DFT results

Zn2SnSiSb4 (space group I-4) by DFT-r2SCAN -> calculated bandgap 0.56 eV
PbHgAg<sub>2</sub>Se<sub>2</sub>Te<sub>2</sub> (space group Fmm2) by DFT-HSE06 -> calculated bandgap 0.00 eV
Ge4F4I3Br (space group Cm) by rVV10 -> calculated bandgap 2.28 eV
HfNbSnC (space group P-3m1) by DFT-HSE06 -> calculated bandgap 0.00 eV
2H-BaNiO3 (space group P63/mmc, no. 194), biaxial ε_∥ = -0.75%, (10-10) plane by optB86b-vdW -> calculated bandgap 1.07 eV
TiTeH2 (space group Cm) by DFT-HSE06 -> calculated bandgap 0.00 eV
RhAgS<sub>2</sub> (space group R3m) by SCAN -> calculated bandgap 0.90 eV
BeCdGe<sub>2</sub>Bi<sub>4</sub> (space group I-4) by r2SCAN+SOC -> calculated bandgap 0.00 eV
Sn2SSe (space group C2/m) by r2SCAN+rVV10+SOC -> calculated bandgap 0.17 eV
Sr<sub>2</sub>As<sub>2</sub>O<sub>2</sub>S<sub>3</sub> (space group C2/m) by DFT-HSE06 -> calculated bandgap 1.82 eV
2H delafossite AlAgO<sub>2</sub>, ε_[0001] = +1%, uniaxial by HISS -> calculated bandgap 3.50 eV; vs experiment: unstrained AlAgO2 (Pna21): band gap = 2.8 eV (powder)
Hg<sub>5</sub>SeTe<sub>4</sub> (space group R3m) by DFT-HSE06 -> calculated bandgap 0.00 eV
Ag<sub>3</sub>ScY (space group Cmcm) by DFT-HSE06 -> calculated bandgap 0.00 eV
ZrSiO4 (space group Pnc2), on the lattice of TiSiO4 by DFT-PBEsol -> calculated bandgap 4.19 eV; vs experiment: unstrained ZrSiO4 (I41/amd): band gap = 7.1 eV (estimate from synchrotron-excited luminescence spectra)
MgCu2Se2 (space group P-3m1) by evGW0@PBEsol -> calculated bandgap 1.01 eV
InWTiC (space group P-6m2) by DFT-HSE06 -> calculated bandgap 0.00 eV
Y<sub>2</sub>MgGeO<sub>6</sub> (space group R-3) by RS-DDH -> calculated bandgap 7.40 eV
Al<sub>3</sub>Rh<sub>2</sub>IrRu<sub>3</sub>Ti<sub>3</sub> (space group Imm2) by GW (G₀W₀@HSE06) -> calculated bandgap 0.60 eV
Mo<sub>2</sub>WV<sub>2</sub> (space group R-3m) by DFT-PBEsol -> calculated bandgap 0.00 eV
MgZrO3 (space group R32) by DFT-r2SCAN -> calculated bandgap 4.01 eV
Ga3SiCN3 (space group Pm) by DD-r2SCANH -> calculated bandgap 4.34 eV
YSF (space group Pnma) by DD-r2SCANH -> calculated bandgap 4.71 eV
Al<sub>2</sub>CuPtTi<sub>2</sub> (space group P-6m2) by HSEsol+SOC -> calculated bandgap 0.00 eV
MgTe (space group R3m) by r2SCAN0 (remark: doubtful: the k-mesh, or the interpolation on it, may be too coarse) -> calculated bandgap 4.26 eV; vs experiment: MgTe (phase not stated): band gap = 3.6 eV
V<sub>2</sub>Mg<sub>3</sub>O<sub>8</sub> (space group Cmce), (100)-plane biaxial strain: +1.5%, cell clamped out of plane by DSH -> calculated bandgap 6.76 eV; vs experiment: unstrained V2Mg3O8 (Cmce): optical gap = 3.85 eV (fundamental absorption boundary, optical absorption)
CuAgSi (space group P-6m2) by r2SCAN-L -> calculated bandgap 0.00 eV
Ca<sub>2</sub>SSe (space group P-4m2) by QSGW -> calculated bandgap 5.33 eV
CuKCl<sub>2</sub> (space group R-3m), +2% (0001) biaxial strain by B1WC -> calculated bandgap 4.79 eV
CdSr<sub>5</sub>O<sub>6</sub> (space group C2/m) by PBEsol+D3 -> calculated bandgap 2.57 eV
Pt<sub>3</sub>Ti<sub>2</sub> (space group C2/m) by rev-vdW-DF2 -> calculated bandgap 0.00 eV
LaCN2Br (space group P21/m) by HISS -> calculated bandgap 5.10 eV
SiO<sub>2</sub> (space group P1) by DFT-HSE06 -> calculated bandgap 7.52 eV; vs experiment: SiO2 (amorphous): band gap = 8.9 eV (approximate)